{"compound": "CsLuTe2", "space_group": "P63/mmc", "system": "(11-20) surface, 4.4 Å film", "method": "PET-OMat-S (machine-learned potential)", "surface energy [J/m^2]": 0.19}
{"compound": "CaZrIr2Al", "space_group": "I-4m2", "system": "(100) surface, 4.2 Å film", "method": "GGA-PBEsol", "surface energy [J/m^2]": 1.46}
{"compound": "TaTi5O12", "space_group": "C2/m", "system": "S substituting for O (site 2 of 5), 1 in 24", "method": "MACE-MPA-0 (machine-learned potential)", "energy of substitution [eV]": 4.75}
{"compound": "SrTiO3", "space_group": "#148", "system": "(11-20) slab, film thickness 8.0 Å", "lab value": "bulk SrTiO3 (cubic perovskite, Pm-3m): smallest direct gap 3.77 eV (single crystal, 300 K, spectroscopic ellipsometry)", "method": "GGA-PBEsol", "theoretical direct gap E_g,dir [eV]": 3.525}